Formula	Space group	Case	Theory	Remark	Result	measured
Sb₄Se₃Te₃	No. 12	chlorine atom occupying a selenium lattice site (3-fold site), 8.33% Cl	PBE+D3(BJ)	-	a-axis lattice constant 19.47 Å; lattice parameter b 4.183 Å; unit-cell parameter c 7.233 Å; average distance from the dopant site to its 3 nearest neighbors 2.945 Å; change in cell volume per atom 1.139 %	-
PdPb2	I4/mcm	-	DFT-LDA	-	V/N 22.6 Å3/atom	volume 22.95 Å³/atom (diffraction)
CaPd₅	No. 191	titanium atom occupying a calcium lattice site, under +1.6% of biaxial strain in the (0001) plane, 1 in 6	MACE-MPA-0 (machine-learned potential)	-	substitutional energy 1.56 eV	-
lautite (CuAsS)	Pnma	neutral As vacancy, 24-atom cell, from the pure elements	optB88-vdW	doubtful: it includes the strain energy of another functional's geometry	formation energy 0.88 eV	-
CaHfSi2	Amm2	(010) surface, 6.0 Å film	DFT (PBEsol)	-	work function 3.25 eV	-
HfTi₄Se₁₀	No. 164	antimony atom occupying a titanium lattice site (site 2 of 2), 1 in 12	PBE+D3(BJ)	-	electronic DOS in a window of about ±0.4 eV centered on the Fermi energy 0.317 states/eV per atom	-
Al₂SbP	No. 160	-	DFT (PBE)	doubtful: it includes the strain energy of another functional's geometry	ΔEf -0.31 eV/atom	-
Sc₂Ge₂SeS₄	No. 156	-	rev-vdW-DF2	-	V/N 21.1 Å3/atom	-
D022 TiAl3	I4/mmm	-	EAM (force field)	doubtful: it relaxed to a cell whose proportions differ from the given one's by over 8%	V/N 17.1 Å3/atom	-
ZrTiN2	P4/mmm	(110) surface, 6.6 Å film	DFT (PBEsol)	-	calculated energy gap 0.00 eV	-
beta-indium(I) chloride	No. 63	neutral chlorine vacancy, 24-atom cell, Cl-rich	DFT (PBE)	-	formation energy 2.91 eV	-
Na₄MnFeCl₈	No. 10	lead atom occupying a sodium lattice site (7-fold site), 25% Pb	DFT (PBEsol)	-	a-axis lattice constant 7.119 Å; lattice parameter b 3.639 Å; unit-cell parameter c 12.13 Å; average distance from the dopant site to its 7 nearest neighbors 3.118 Å; change in cell volume per atom 3.796 %	-
MoSeTe	No. 186	neutral molybdenum vacancy, 24-atom cell, from the pure elements	rev-vdW-DF2	-	formation energy 3.67 eV	-
LaGd3Pt4Bi4	P-43m	-	r2SCAN meta-GGA	-	calculated energy gap 0.00 eV	-
PdNb₂S₆	No. 12	2D slab, 1 layer	revPBE	-	electronic DOS in a window of about ±0.2 eV centered on the Fermi energy 0.167 states/eV per atom	-
Hf12CoAgBi4	P-62m	-	DFT (PBE)	-	V/N 22.1 Å3/atom	-
NbIrSi	No. 62	(010) face, 7.6 Å film	PW91	doubtful: it includes the strain energy of another functional's geometry	surface energy σ 2.73 J/m²	-
phenacite-type germanium nitride	-	(0001) face, 7.8 Å film	WC	doubtful: it includes the strain energy of another functional's geometry	surface energy σ 2.04 J/m²	-
tantalum (Ta)	-	thin (111)-oriented layer, about 13 Å thick	DFT-LDA	-	calculated energy gap 0.00 eV	-
AgIr₃	No. 221	-	DFT (PBEsol)	-	calculated energy gap 0.00 eV	-
HfSn₃S₈	No. 166	neutral tin on the sulfur site (next to 3 Sn), 24-atom cell, from the pure elements	DFT (PBEsol)	-	formation energy 0.61 eV	-
NbMoCo₄	No. 216	-	DFT (PBEsol)	-	ΔEf -0.09 eV/atom	-
2H-silver aluminate	-	-	r2SCAN meta-GGA	-	calculated energy gap 1.99 eV	AgAlO2 (Pna21): band gap 2.95 eV (powder)
Si₂Ge	No. 6	-	GFN1-xTB (tight binding)	-	electronic DOS in a window of about ±0.4 eV centered on the Fermi energy 0.440 states/eV per atom	-